Zn₅SSe₄ (R3m), biaxial ε_∥ = -0.5%, (0001) plane
functional: PBE+D3(BJ)
mean electron effective mass: 0.12 m_e

magnesium oxide (P6₃mc)
functional: LAK
mean electron effective mass: 0.36 m_e

CsRbLi₄Cl₆ (C2/m)
functional: DFT (PBE)
mean electron effective mass: 0.44 m_e

HfTi₃O₈ (Cm), -3.6% equibiaxial strain in (001), other strain components zero
functional: WC
remark: doubtful
mean electron effective mass: 1.71 m_e

KLaZr₂O₆ (I4̄2m), -3.6% equibiaxial strain in (001), other strain components zero
functional: DFT (r2SCAN)
mean electron effective mass: 1.15 m_e

InGaSe2 (R3m)
functional: DFT-LDA
remark: doubtful: the gap is so narrow that the bands may be inverted
mean electron effective mass: 0.06 m_e

In₂GaAlO₆ (Cm), biaxial ε_∥ = -1.2%, (100) plane
functional: DFT-LDA
mean electron effective mass: 0.23 m_e

half-Heusler LuNiSb (F4̄3m)
functional: DFT (PBEsol)
remark: doubtful: the gap is so narrow that the bands may be inverted
mean electron effective mass: 0.70 m_e

TiSiC₂ (Pm)
functional: DFT (r2SCAN)
remark: doubtful
mean electron effective mass: 0.65 m_e

LiBeAs (P4/nmm), ε_[100] = -2%, uniaxial
functional: WC
mean electron effective mass: 0.29 m_e

SiGe (Cm), ε_[010] = +1.2%, uniaxial
functional: DFT (PBEsol)
mean electron effective mass: 0.27 m_e

CaCd₂ZnO₄ (Amm2)
functional: PW91
mean electron effective mass: 0.16 m_e

Pb₂Sn₂N₃F₃ (Pmmm)
functional: DFT (r2SCAN)
mean electron effective mass: 0.18 m_e

Ag₂BiGaO₄ (P3̄m1)
functional: DFT-LDA
mean electron effective mass: 0.39 m_e

RbKSe₃ (Cmc2₁)
functional: DFT (r2SCAN)
mean electron effective mass: 0.51 m_e

Al₂InGaS₆ (R3)
functional: r2SCAN+rVV10
mean electron effective mass: 0.18 m_e

CdMn₂ZnS₄ (Pm)
functional: DFT (PBE)
remark: not the ground state; doubtful
mean electron effective mass: 0.12 m_e

KLaSn2O6 (P4/mmm)
functional: DFT-LDA
mean electron effective mass: 0.23 m_e

cadmium sulfide (P6₃mc)
functional: DFT (r2SCAN)
mean electron effective mass: 0.15 m_e
expt.: CdS (hexagonal, P63mc): electron mass 0.21 m_e

zinc silicon nitride (R3m)
functional: DFT (PBE)
mean electron effective mass: 0.20 m_e

open-framework silicon (Si24), biaxial ε_∥ = +1.5%, (100) plane
functional: GFN1-xTB (tight binding)
remark: doubtful
mean electron effective mass: 0.54 m_e
expt.: unstrained Si (Fd-3m): electron mass 0.26 mₑ (a conductivity mass)

KBiO₂ (R3̄m)
functional: DFT (r2SCAN)
mean electron effective mass: 0.37 m_e

HfZr₂GeO₈ (Cm)
functional: DFT (PBEsol)
remark: doubtful
mean electron effective mass: 1.02 m_e

CsCuF2 (R-3m)
functional: PW91
mean electron effective mass: 0.52 m_e

antifluorite Na2Se (Fm-3m)
functional: DFT (PBEsol)
mean electron effective mass: 0.23 m_e

CaMg2Bi2 (P-3m1)
functional: TPSS
mean electron effective mass: 0.05 m_e

Ga₂Al₄As₃Sb₃ (Cm), biaxial ε_∥ = -0.75%, (100) plane
functional: PBE+D3(BJ)
mean electron effective mass: 0.08 m_e

In₂GeSiO₇ (Cm)
functional: mBJ
mean electron effective mass: 0.39 m_e

Zn₃Pb₅O₈ (Imm2)
functional: DFT (PBEsol)
mean electron effective mass: 0.51 m_e

CdSn3O4, sheet, +2% uniaxial strain in its plane, at right angles to a shortest lattice vector
functional: DFT (PBEsol)
remark: doubtful
mean electron effective mass: 2.29 m_e

TaNbO₅ (P2₁/m), shear strain of +3.38% between the [010] and [100] directions
functional: DFT (PBEsol)
mean electron effective mass: 0.61 m_e

In3GaSe3S (P3m1), +0.5% biaxial strain in the (0001) plane
functional: PBE+D3(BJ)
mean electron effective mass: 0.08 m_e